First-principles data

## tetragonal SrMg₂In (#123)
PET-MAD-S 1.6 (machine-learned potential) results
remark: doubtful: it relaxed to a cell whose proportions differ from the given one's by over 8%
stiffness matrix element C44: 27.10 GPa
Poisson's ratio from the Hill-averaged bulk and shear moduli: 0.285
polycrystalline longitudinal sound velocity: 3.729 km s⁻¹
S-wave velocity of the polycrystalline material: 2.046 km s⁻¹
θD from elastic constants: 221.8 K

## hexagonal RhCo₄Ag (#174), (101̄0) in-plane biaxial strain of +4.5%
PBE results
cell parameter along the c axis: 4.376 Å
density: 9.181 g/cc
average nearest-neighbor distance: 2.504 Å
distance from rhodium to the closest atom in its first coordination shell: 2.521 Å
longest center-to-vertex distance in the Rh coordination polyhedron: 2.748 Å
strain perpendicular to the (101̄0) plane: -3.203 %

## tetragonal Hf₂ZrNbO₈ (#121)
SCAN results
remark: doubtful
DOS near EF (about ±0.4 eV): 0.319 states/eV per atom

## H4FeO2Cl2 (C2/m)
revTPSS results
magnetic moment: 0.4 Bohr magnetons per atom
measured: saturation moment per atom = 0.4722 μB (in a saturating field, 4 K, static-field magnetization)